{"compound": "YCoSn", "space_group": "Pnma", "method": "r²SCAN", "average volume per atom [Å³/atom]": 21}
{"compound": "copper antimony disulfide (CuSbS2)", "space_group": "Pnma", "method": "r2SCAN+rVV10", "lattice thermal conductivity κa at 300 K from r2SCAN BTE calculations [W/m·K]": 3.61, "lattice thermal cond. κ_latt ∥ b (T = 300 K, r2SCAN, Boltzmann eq.) [W/m·K]": 4.81, "κL along c at 300 K (r2SCAN-BTE) [W/m·K]": 2.03, "Λ50 at 300 K (phonon BTE, r2SCAN) [nm]": 68.1, "average lattice thermal conductivity κL at 300 K without isotope scattering (Boltzmann transport equation, r2SCAN) [W/m·K]": 3.50, "r2SCAN BTE 4ph share of heat-carrying phonon scattering at T = 300 K [%]": 15.0, "measured": "thermal conductivity 1.5 W/(m K) (300 K)"}
{"compound": "Be2GeP4Sn", "space_group": "I-4", "method": "HSE06", "formation enthalpy [eV per atom]": -0.3}
{"compound": "As2CaCu", "space_group": "Pnma", "method": "r²SCAN", "bulk modulus [GPa]": 62}
{"compound": "N2SnTi3", "space_group": "P6_3/mmc", "method": "PBEsol with the coupling to phonons", "electronic heat capacity coefficient γel [mJ/(mol K²)]": 17.20}
{"compound": "ordered Mg0.75Hg0.25O", "space_group": "Pmn2_1", "method": "strained cells' stresses (r2SCAN)", "longitudinal elastic modulus (AMSET input) [GPa]": 168}
{"compound": "BO3SbSr3", "space_group": "P6_3/mmc", "system": "(10-13) surface plane", "method": "r2SCAN+rVV10", "remark": "may be polar", "E_surf [J/m^2]": 1.0}
{"compound": "In5Ni2Sc4", "space_group": "P2/m", "method": "r²SCAN", "resistivity ρ at 300 K [μΩ cm]": 32}
{"compound": "K2Cr4O13", "space_group": "Pc", "method": "r2SCAN+U", "formation enthalpy [eV per atom]": -1.8}
{"compound": "CdI2-type silicon disulfide", "space_group": "P-3m1", "method": "HSE06+D3", "theoretical VBM–CBM gap [eV]": 2.2}
{"compound": "Na2Nb4O11", "space_group": "R3c", "method": "r2SCANh", "theoretical smallest direct band-gap energy Eg,dir [eV]": 4.36, "bandgap calculated with spin–orbit coupling (SOC) [eV]": 4.12, "D_calc [g/cm³]": 4.84, "energy relative to the most stable decomposition products [meV per atom]": 6, "measured": "Na2Nb4O11 (C2/c): band gap 3.6 eV (powder), density 4.82 g/cm³ (X-ray density)"}
{"compound": "SSc5Se5", "space_group": "C2/m", "method": "r²SCAN", "average volume per atom [Å³/atom]": 21}
{"compound": "CrFeMgO4", "space_group": "Imma", "method": "harmonic phonons in HSE06 (as a correction to r2SCAN's, with PBEsol+U's Born charges)", "HSE06 rms displacement of Mg along one axis at 298 K [angstrom]": 0.069, "average vibrational frequency of Mg (HSE06) [1/cm]": 345}
{"compound": "Ga5Ti4", "space_group": "I4/mmm", "system": "(301) surface plane", "method": "r²SCAN", "E_surf [J/m^2]": 1.5}
{"compound": "Ag2Ga2SeTe3", "space_group": "C2", "system": "(30-1) surface plane", "method": "r2SCAN+rVV10", "E_surf [J/m^2]": 0.4}
{"compound": "Sc4Os7Ge6", "space_group": "Im-3m", "method": "PBEsol", "D_calc [g/cm³]": 12.22, "energy relative to the most stable decomposition products [meV per atom]": 46, "density of states at the Fermi level [per eV per atom]": 0.91}
{"compound": "LiNiO2", "space_group": "C2/m", "method": "r2SCAN+U", "average volume per atom [Å³/atom]": 8}
{"compound": "B2Fe5Ge", "space_group": "I4/mcm", "system": "(112) surface plane", "method": "r²SCAN", "E_surf [J/m^2]": 2.1}
{"compound": "Ca3SiN3", "space_group": "R-3", "method": "Boltzmann equation in r2SCAN", "fractional contribution of intermode tunnelling to κph at T = 300 K from the phonon Boltzmann equation in r2SCAN [%]": 4.57, "κL,max/κL,min at 300 K (r2SCAN, BTE)": 1.11, "lowest directional κL at 300 K (r2SCAN, phonon BTE) [W/m·K]": 7.31, "average relative linewidth ⟨Γ/ω⟩ at 300 K from the r2SCAN phonon Boltzmann equation [%]": 1.45, "average lattice thermal conductivity at 300 K (r2SCAN) [W/m·K]": 7.84}
{"compound": "CdLi2S4Sn", "space_group": "I-4", "method": "HSE06", "κ_lat (a axis, 300 K, HSE06 BTE) [W/m·K]": 5.35, "lattice thermal conductivity κb at 300 K from HSE06 BTE calculations [W/m·K]": 5.35, "κL,c (300 K, BTE, HSE06) [W/m·K]": 6.79, "phonon MFP at 50% of cumulative κL at 300 K from the HSE06 Boltzmann transport equation [nm]": 92.0, "directionally averaged lattice thermal conductivity κL of the isotopically pure crystal at 300 K from the HSE06 phonon BTE [W/m·K]": 6.01, "fraction of the scattering of heat-carrying phonons arising from four-phonon (4ph) processes in an HSE06 Boltzmann transport calculation at 300 K [%]": 12.3}
{"compound": "aluminium telluride (Al2Te3)", "space_group": "Cc", "system": "carriers: holes", "method": "PBEsol, with HSE06's band energies", "hole mobility μh along the most favorable axis, calculated with full matrix elements [cm²/(V s)]": 180, "product of the hole mobility and the 3/2 power of the relative DOS effective mass [cm²/(V s)]": 49, "hole transport lifetime τtr [fs]": 29, "thermopower magnitude at a hole density of 10¹⁸ cm⁻³ from the same model [uV/K]": 400, "percentage of hole resistivity due to acoustic phonon scattering (rounded to the nearest 5%) [%]": 10, "HSE06 valence-band density-of-states mass [m_e]": 0.62}
{"compound": "Cu2GaS3", "space_group": "Cc", "method": "HSE06", "formation enthalpy [eV per atom]": -0.5}
{"compound": "Dy5P4S", "space_group": "I4/m", "system": "(001) surface plane", "method": "r²SCAN", "E_surf [J/m^2]": 0.8}
{"compound": "monoclinic ferric arsenate", "space_group": "P2_1/c", "method": "HSE06, on the structure from r2SCAN+U", "ε_inf": 3.72}
{"compound": "calcium orthostannate (Ca2SnO4)", "space_group": "Pbam", "method": "Kwant, on bands from HSE06 with spin-orbit coupling", "remark": "or less", "reverse tunneling current at VR = 0.3 V [log₁₀ of A/cm²]": -6}
{"compound": "Ba2CuO2I", "space_group": "P21/m", "system": "(001) surface", "method": "r²SCAN", "ionisation energy [eV]": 3.9}
{"compound": "AsSSc", "space_group": "Pnma", "system": "temperature: 300", "method": "r²SCAN", "κL along c at 300 K (r2SCAN-BTE) [W/m·K]": 1.95}
{"compound": "RhPdSn", "space_group": "Pnma", "system": "(010) surface", "method": "r²SCAN", "E_surf [J/m^2]": 1.5}
{"compound": "bismuth triazide (Bi(N3)3)", "space_group": "P-1", "method": "HSE06", "theoretical VBM–CBM gap [eV]": 3.2}
{"compound": "Ra4Bi2O", "space_group": "I4mm", "method": "r2SCAN+rVV10", "lattice thermal conductivity κa at 300 K from r2SCAN BTE calculations [W/m·K]": 1.07, "lattice thermal cond. κ_latt ∥ b (T = 300 K, r2SCAN, Boltzmann eq.) [W/m·K]": 1.07, "κL along c at 300 K (r2SCAN-BTE) [W/m·K]": 0.61, "Λ50 at 300 K (phonon BTE, r2SCAN) [nm]": 15.1, "average lattice thermal conductivity κL at 300 K without isotope scattering (Boltzmann transport equation, r2SCAN) [W/m·K]": 0.92, "r2SCAN BTE 4ph share of heat-carrying phonon scattering at T = 300 K [%]": 10.6}
{"compound": "chalcopyrite ZnGeP2", "space_group": "I-42d", "method": "Slack's formula on r2SCAN's elastic constants", "phonon thermal conductivity at T = 300 K (Slack model) [W/m·K]": 15.5, "measured": "thermal conductivity 36 W/(m K) (chalcopyrite, single crystal)"}
{"compound": "AgGaTeSe", "space_group": "Cc", "system": "temperature: 300", "method": "Boltzmann equation in r2SCAN", "average lattice thermal conductivity at 300 K (r2SCAN) [W/m·K]": 1.02, "lowest directional κL at 300 K (r2SCAN, phonon BTE) [W/m·K]": 1.00, "κL,max/κL,min at 300 K (r2SCAN, BTE)": 1.08, "average relative linewidth ⟨Γ/ω⟩ at 300 K from the r2SCAN phonon Boltzmann equation [%]": 4.20, "fractional contribution of intermode tunnelling to κph at T = 300 K from the phonon Boltzmann equation in r2SCAN [%]": 9.00}